HSE gives HfTiN2O in I4mm, No. 107 a unit-cell parameter a of 3.862 Å, a c-axis length of 10.39 Å, a density of 5.797 g cm⁻³ and a mean nearest-neighbor separation of 1.918 Å. r²SCAN predicts that Ba4IrO6 in R-3c, No. 167 has a unit-cell parameter a of 10.25 Å, a c-axis length of 12.62 Å, a density of 7.260 g cm⁻³ and a mean nearest-neighbor separation of 2.306 Å. r²SCAN predicts that Bi2Ir2O7 in Fd-3m, No. 227 (-1.6% [111] uniaxial strain) has a unit-cell parameter a of 10.34 Å, a density of 10.99 g cm⁻³, a mean nearest-neighbor separation of 2.072 Å, a shortest Ir nearest-neighbour distance of 2.000 Å, a maximum distance from Ir to its first-shell neighbors of 2.023 Å and a mean transverse strain ε_trans of 0.498 %. Experiment gives unstrained Bi2Ir2O7 (cubic pyrochlore, Fd-3m) a = 10.325 Å (powder, quoted from earlier report). r²SCAN predicts that Pt2Pd3Si4 in P3m1, No. 156 has a unit-cell parameter a of 3.620 Å, a c-axis length of 12.80 Å, a density of 9.391 g cm⁻³, a mean nearest-neighbor separation of 2.392 Å, a shortest Si nearest-neighbour distance of 2.321 Å and a maximum distance from Si to its first-shell neighbors of 2.544 Å. r²SCAN+D3(BJ) gives TiMo2S6 in Cm (-1% biaxial strain in the (100) plane) a unit-cell parameter a of 12.21 Å, a unit-cell parameter b of 3.182 Å, a c-axis length of 9.472 Å, a density of 4.466 g cm⁻³, a mean nearest-neighbor separation of 2.390 Å and a shortest Mo nearest-neighbour distance of 2.375 Å. r²SCAN gives Sn4Ge7C5 in Pm, No. 6 a unit-cell parameter a of 5.410 Å, a unit-cell parameter b of 3.197 Å, a c-axis length of 17.26 Å, a density of 5.810 g cm⁻³, a mean nearest-neighbor separation of 2.056 Å and an angle β between the conventional lattice vectors a and c of 92.60 deg. r²SCAN gives BaAg4Sb2 in R-3m, No. 166 a unit-cell parameter a of 4.780 Å, a c-axis length of 26.36 Å, a density of 7.760 g cm⁻³ and a mean nearest-neighbor separation of 2.921 Å. r²SCAN gives LaYFe2CSi2 in Cm (-1.2% uniaxial strain along [010]) a unit-cell parameter a of 10.78 Å, a unit-cell parameter b of 3.925 Å, a c-axis length of 6.954 Å, a density of 5.862 g cm⁻³, a mean nearest-neighbor separation of 2.163 Å and a shortest C nearest-neighbour distance of 1.780 Å. rev-vdW-DF2 gives Hf2VS4Se2 in Cm a unit-cell parameter a of 18.35 Å, a unit-cell parameter b of 3.531 Å, a c-axis length of 5.903 Å, a density of 6.026 g cm⁻³, a mean nearest-neighbor separation of 2.485 Å and an angle β between the conventional lattice vectors a and c of 90.19 deg. GGA-PBEsol predicts that Li2MgZrSeS3 in Pm has a unit-cell parameter a of 6.386 Å, a unit-cell parameter b of 3.712 Å, a c-axis length of 6.429 Å, a density of 3.512 g cm⁻³, a mean nearest-neighbor separation of 2.559 Å and an angle β between the conventional lattice vectors a and c of 109.1 deg. r²SCAN predicts that BaAu in Pnma, No. 62 has a unit-cell parameter a of 8.354 Å, a unit-cell parameter b of 4.995 Å, a c-axis length of 6.409 Å, a density of 8.303 g cm⁻³, a mean nearest-neighbor separation of 3.265 Å and a min. NN distance for Au of 3.130 Å. In experiments on BaAu (Pnma), a = 8.331, b = 4.931, c = 6.393 Å (diffraction, on the paper's own axes). r²SCAN gives MoTiCSi in R3m, No. 160 a unit-cell parameter a of 3.073 Å, a c-axis length of 19.15 Å, a density of 5.849 g cm⁻³, a mean nearest-neighbor separation of 2.245 Å, a shortest Mo nearest-neighbour distance of 2.121 Å and a maximum distance from Mo to its first-shell neighbors of 2.121 Å. r²SCAN predicts that Zr6ZnSb2 in P-62m, No. 189 (pressurized to 2 GPa) has a unit-cell parameter a of 7.664 Å, a c-axis length of 3.822 Å, a density of 7.313 g cm⁻³, a mean nearest-neighbor separation of 2.850 Å, a shortest Zr nearest-neighbour distance of 2.674 Å and a maximum distance from Zr to its first-shell neighbors of 3.309 Å. r²SCAN predicts that Zr4TiMg5 in P4/mmm (+1% biaxial strain in the (001) plane) has a unit-cell parameter a of 3.516 Å, a c-axis length of 17.24 Å, a density of 4.162 g cm⁻³, a mean nearest-neighbor separation of 3.013 Å, a shortest Ti nearest-neighbour distance of 2.941 Å and a maximum distance from Ti to its first-shell neighbors of 2.941 Å. r²SCAN gives Ti3Nb3Ge4 in Amm2 (+2% biaxial strain in the (001) plane) a unit-cell parameter a of 3.579 Å, a unit-cell parameter b of 9.803 Å, a c-axis length of 9.536 Å, a density of 7.076 g cm⁻³, a mean nearest-neighbor separation of 2.592 Å and a shortest Nb nearest-neighbour distance of 2.633 Å. r²SCAN predicts that Hf5AlRh4 in P4/mmm, No. 123 (pressurized to 3 GPa) has a unit-cell parameter a of 3.331 Å, a c-axis length of 15.39 Å, a density of 12.94 g cm⁻³, a mean nearest-neighbor separation of 2.799 Å, a shortest Al nearest-neighbour distance of 2.858 Å and a maximum distance from Al to its first-shell neighbors of 3.331 Å. r²SCAN predicts that Ta4SnC2Se in P-6m2, No. 187 (+3% [1-100] uniaxial strain) has a unit-cell parameter a of 3.416 Å, a c-axis length of 12.48 Å, a density of 12.65 g cm⁻³, a mean nearest-neighbor separation of 2.363 Å, a shortest C nearest-neighbour distance of 2.194 Å and a maximum distance from C to its first-shell neighbors of 2.244 Å. r²SCAN gives InTe in Pm-3m a unit-cell parameter a of 3.862 Å, a density of 6.990 g cm⁻³, a mean nearest-neighbor separation of 3.344 Å, a shortest Te nearest-neighbour distance of 3.344 Å and a maximum distance from Te to its first-shell neighbors of 3.344 Å. Experiment gives InTe (I4/mcm) a density of 6.29 g/cm³ (298 K). r²SCAN gives PtRhCo8 in P4/m, No. 83 ((001)-plane biaxial strain: +3%) a unit-cell parameter a of 5.908 Å, a c-axis length of 3.417 Å, a density of 10.71 g cm⁻³, a mean nearest-neighbor separation of 2.492 Å, a shortest Rh nearest-neighbour distance of 2.563 Å and a maximum distance from Rh to its first-shell neighbors of 2.600 Å. HSE predicts that Sr2GeS4 in P21/m, No. 11 has a unit-cell parameter a of 6.750 Å, a unit-cell parameter b of 6.727 Å, a c-axis length of 8.252 Å, a density of 3.505 g cm⁻³, a mean nearest-neighbor separation of 2.429 Å and an angle β between the conventional lattice vectors a and c of 108.0 deg. As measured, it has a density of 3.51 g/cm³ (monoclinic). HSE06+D3 predicts that AsOF in Cc, No. 9 ((100)-plane biaxial strain: +2%) has a unit-cell parameter a of 4.619 Å, a unit-cell parameter b of 10.05 Å, a c-axis length of 4.681 Å, a density of 3.365 g cm⁻³, a mean nearest-neighbor separation of 1.773 Å and a shortest F nearest-neighbour distance of 1.778 Å. GGA-PBEsol predicts that HoFe3Cu2 in P6/mmm has a unit-cell parameter a of 4.817 Å, a c-axis length of 4.101 Å, a density of 9.260 g cm⁻³ and a mean nearest-neighbor separation of 2.494 Å. r²SCAN predicts that Pb3Cd5S8 in P3m1, No. 156 has a unit-cell parameter a of 4.208 Å, a c-axis length of 29.98 Å, a density of 5.200 g cm⁻³ and a mean nearest-neighbor separation of 2.611 Å. r²SCAN predicts that MgHgPb2As4 in I-4 has a unit-cell parameter a of 6.194 Å, a c-axis length of 12.37 Å, a density of 6.569 g cm⁻³, a mean nearest-neighbor separation of 2.652 Å, a shortest As nearest-neighbour distance of 2.621 Å and a maximum distance from As to its first-shell neighbors of 2.724 Å. r²SCAN+D3(BJ) predicts that VSn2TaTe7Se in Pm has a unit-cell parameter a of 7.262 Å, a unit-cell parameter b of 3.766 Å, a c-axis length of 12.77 Å, a density of 6.859 g cm⁻³, a mean nearest-neighbor separation of 2.718 Å and an angle β between the conventional lattice vectors a and c of 92.09 deg. r²SCAN+rVV10 gives Sn5Te7 in P-3m1, No. 164 a unit-cell parameter a of 4.317 Å, a c-axis length of 23.71 Å, a density of 6.451 g cm⁻³ and a mean nearest-neighbor separation of 3.007 Å. r²SCAN+rVV10 gives PbCdSe2 in Amm2, No. 38 a unit-cell parameter a of 4.272 Å, a unit-cell parameter b of 4.082 Å, a c-axis length of 12.12 Å, a density of 7.501 g cm⁻³ and a mean nearest-neighbor separation of 2.800 Å. r²SCAN predicts that Ba3MnSb2O6 in P-3m1, No. 164 has a unit-cell parameter a of 5.866 Å, a c-axis length of 7.005 Å, a density of 6.415 g cm⁻³, a mean nearest-neighbor separation of 2.236 Å and a shortest O nearest-neighbour distance of 2.031 Å. r²SCAN+D3(BJ) predicts that C6H4N2Se in P21/c (at 1.5 GPa) has a unit-cell parameter a of 7.462 Å, a unit-cell parameter b of 7.313 Å, a c-axis length of 10.86 Å, a density of 2.165 g cm⁻³, a mean nearest-neighbor separation of 1.195 Å and a shortest C nearest-neighbour distance of 1.080 Å. GGA-PBEsol gives MgGa3 in Pm-3m, No. 221 a unit-cell parameter a of 4.144 Å, a density of 5.449 g cm⁻³ and a mean nearest-neighbor separation of 2.930 Å. HSE predicts that RbNa5As2 in Immm (+0.5% biaxial strain in the (010) plane) has a unit-cell parameter a of 5.014 Å, a unit-cell parameter b of 8.931 Å, a c-axis length of 11.54 Å, a density of 2.251 g cm⁻³, a mean nearest-neighbor separation of 3.022 Å and a shortest Rb nearest-neighbour distance of 3.818 Å. HSE06+D3 predicts that C7H6FN3O4S2 in P1, No. 1 ((001)-plane biaxial strain: +2.4%) has a unit-cell parameter a of 4.975 Å, a unit-cell parameter b of 6.365 Å, a c-axis length of 8.767 Å, a density of 1.766 g cm⁻³, a mean nearest-neighbor separation of 1.228 Å and a shortest N nearest-neighbour distance of 1.014 Å.